Simulation summary

Experimentally, Zn4Si2O7(OH)2·H2O (Imm2) has a = 8.37, b = 10.722, c = 5.118 Å (orthorhombic hemimorphite, single crystal, single-crystal X-ray diffraction, on the paper's own axes). Calculations on orthorhombic Zn4Si2O7(OH)2·H2O (space group Imm2, #44) with r2SCAN0 yield an a-axis lattice constant of 8.396 angstrom, a lattice parameter b of 10.670 angstrom and a cell length c of 5.074 angstrom.
In the lab, Mg2Cu (Fddd) shows a = 9.07 Å (oF48, on the paper's own axes). Calculations on Mg2Cu (space group Fddd) with BEEF-vdW yield an a-axis lattice constant of 5.313 angstrom, a lattice parameter b of 9.113 angstrom and a cell length c of 18.444 angstrom.
With r2SCAN, we obtain for Na2In2SiS6 (space group Cc) an a-axis lattice constant of 11.983 angstrom, a lattice parameter b of 7.900 angstrom, a cell length c of 12.316 angstrom and a beta of 108.23 °.
When ScNi (Pm-3m) is measured, a = 3.171 Å (CsCl type). Calculations on ScNi (space group Pm-3m) with r2SCAN+D4 yield an a-axis lattice constant of 3.137 angstrom.
Calculations on AlI3 (space group P21/c) with rev-vdW-DF2 yield an a-axis lattice constant of 9.582 angstrom, a lattice parameter b of 6.020 angstrom, a cell length c of 11.873 angstrom and a beta of 107.88 °.
As measured, LiB3O5 (Pna21) has a = 8.445, b = 7.365, c = 5.156 Å (273 K, diffraction, on the paper's own axes). With PBEsol, we obtain for LBO (LiB3O5) (space group Pna21, #33) an a-axis lattice constant of 8.381 angstrom, a lattice parameter b of 7.348 angstrom and a cell length c of 5.224 angstrom.
Experiment gives K2S (Fm-3m) a = 7.391 Å (diffraction). Calculations on antifluorite K2S with optB88-vdW yield an a-axis lattice constant of 7.355 angstrom.
Measurements on MgAl2O4 (Fd-3m) find a = 8.083 Å (spinel, quenched from 1473 K, X-ray diffraction). Calculations on MgAl2O4 spinel (space group Fd-3m, #227) with SCAN yield an a-axis lattice constant of 8.063 angstrom.
As measured, Fe3P (I-4) has a = 9.11, c = 4.458 Å (D0_e). Calculations on schreibersite (Fe3P) with LAK yield an a-axis lattice constant of 9.259 angstrom and a cell length c of 4.713 angstrom.
With PBE, we obtain for inverse spinel MgIn2S4 (space group Imma, #74) an a-axis lattice constant of 7.722 angstrom, a lattice parameter b of 7.650 angstrom and a cell length c of 10.820 angstrom.
As measured, LaTe3 (Cmcm) has a = 4.405, c = 4.42 Å (on the paper's own axes). With rVV10, we obtain for orthorhombic LaTe3 (space group Cmcm, #63) an a-axis lattice constant of 4.485 angstrom, a lattice parameter b of 26.866 angstrom and a cell length c of 4.485 angstrom.
In experiments on IrS2 (Pnma), a = 19.791, b = 3.567, c = 5.624 Å (diffraction, on the paper's own axes). With PBEsol, we obtain for IrS2 (space group Pnma) an a-axis lattice constant of 19.721 angstrom.
As measured, TiS3 (P21/m) has a = 4.973, b = 3.405, c = 8.815 Å (powder XRD at room temperature, on the paper's own axes). Calculations on monoclinic TiS3 (space group P21/m, #11) with AM05 (remark: it relaxed far from the starting structure) yield an a-axis lattice constant of 4.932 angstrom, a lattice parameter b of 3.370 angstrom, a cell length c of 12.576 angstrom and a beta of 93.93 °.
Experimentally, CdF2 (Fm-3m) has a = 5.41 Å (CaF2 type). Calculations on fluorite CdF2 (space group Fm-3m, #225) with rev-vdW-DF2 yield an a-axis lattice constant of 5.425 angstrom.
Experimentally, CaGeO3 (Pnma) has a = 5.261, b = 5.27, c = 7.447 Å (orthorhombic GdFeO3-type perovskite, single crystal, 300 K, Pbnm setting, single-crystal X-ray diffraction, on the paper's own axes). Calculations on CaGeO3 perovskite (space group Pnma) with revTPSS yield an a-axis lattice constant of 5.318 angstrom, a lattice parameter b of 7.492 angstrom and a cell length c of 5.290 angstrom.
As measured, NdIr2 (Fd-3m) has a = 7.605 Å (diffraction). With r2SCAN+D4, we obtain for cubic Laves phase NdIr2 an a-axis lattice constant of 7.626 angstrom.
Experimentally, MgCr2O4 (Fd-3m) has a = 8.29 Å (spinel). With AM05, we obtain for magnesiochromite (MgCr2O4) an a-axis lattice constant of 8.299 angstrom.
Measurements on Cs2Sb (Pnma) find a = 15.985, b = 6.319, c = 10.995 Å (diffraction, on the paper's own axes). Calculations on Cs2Sb (space group Pnma) with RPBE (remark: it relaxed far from the starting structure) yield an a-axis lattice constant of 17.146 angstrom, a lattice parameter b of 6.716 angstrom and a cell length c of 11.636 angstrom.
Calculations on monoclinic K2CuIn3Se6 (space group C2/c, #15) with rVV10 yield an a-axis lattice constant of 11.646 angstrom, a lattice parameter b of 11.652 angstrom, a cell length c of 21.557 angstrom and a beta of 97.94 °.
Measurements on Mo3Sb7 (Im-3m) find a = 9.591 Å (Ir3Ge7 type). With AM05, we obtain for Ir3Ge7-type Mo3Sb7 an a-axis lattice constant of 9.523 angstrom.
Measurements on KSb (P21/c) find a = 7.156, b = 6.917, c = 13.355 Å (diffraction, on the paper's own axes). With HSEsol, we obtain for monoclinic KSb (space group P21/c, #14) an a-axis lattice constant of 7.165 angstrom, a lattice parameter b of 6.897 angstrom, a cell length c of 13.336 angstrom and a beta of 115.23 °.
Experiment gives CoP (Pnma) a = 5.6 Å (oP8, on the paper's own axes). With PBE0, we obtain for orthorhombic CoP (space group Pnma, #62) an a-axis lattice constant of 5.020 angstrom, a lattice parameter b of 3.213 angstrom and a cell length c of 5.484 angstrom.
In experiments on Nb3Ir (Pm-3n), a = 5.131 Å (A15, 298 K). With PBE+D3, we obtain for A15 Nb3Ir an a-axis lattice constant of 5.109 angstrom.
With PBE+D3, we obtain for monoclinic Ba6BiB3S12 (space group P21/c, #14) an a-axis lattice constant of 12.835 angstrom, a lattice parameter b of 21.024 angstrom, a cell length c of 8.294 angstrom and a beta of 101.50 °.